Compound  Space group  experimental value  Method  Result
SnSbSeSF  C2/m  -  HSE06+D3  heat of formation -0.90 eV atom⁻¹
Tl<sub>3</sub>AsS<sub>3</sub>  P2<sub>1</sub>3  Tl3AsS3 (R3m): volume 26.41 Å³/atom (diffraction)  r²SCAN+rVV10  atomic volume 26.9 Å3/atom